Calculated properties

| Compound | Space group | System | Functional | Result | experiment |
|---|---|---|---|---|---|
| SbTaS4 | P-6m2 | - | rev-vdW-DF2 | electronic density of states near the Fermi level (within about 0.2 eV) 0.585 states/eV per atom | - |
| yttrium indium oxide (YInO3) | R3c, rhombohedral | - | GGA-PBEsol | calculated minimum vertical band gap 2.740 eV | - |
| La2Mn3AuSi4 | P-4m2, tetragonal | (001) plane strained biaxially by +1.5%, remaining dimensions unchanged | LDA | spin polarisation near the Fermi level -18.66 %; direction-averaged in-plane stress σ_ip (positive for tension) 3.739 GPa | - |
| Zr4C3N | R-3m, rhombohedral | -2.25% biaxial strain parallel to (0001) | PET-OMAD-S (machine-learned potential) | average volume per atom 12.1 Å3/atom | - |
| B2AsN | P-4m2, tetragonal | - | HSE03 | calculated band gap E_g 0.41 eV | - |
| HfVSi2 | Pmmm, orthorhombic | - | GGA-PBE | density 7.728 g cm⁻³; average nearest-neighbor distance 2.632 Å; lattice parameter along the a axis 3.595 Å; lattice parameter b 3.845 Å; unit cell dimension c 4.440 Å; mean distance d_avg of the 12 nearest atoms from the Hf site 2.808 Å | - |
| InAl2N3 | Immm, orthorhombic | - | PET-MAD-S 1.6 (machine-learned potential) | lowest zone-centre optic mode frequency (negative when imaginary) -132.4 cm-1 | - |
| chromium(II) fluoride (CrF2) | P21/c, monoclinic | +1.5% [100] uniaxial strain | r²SCAN | average volume per atom 13.0 Å3/atom | unstrained CrF2 (P21/c): volume = 12.96 Å³/atom (diffraction) |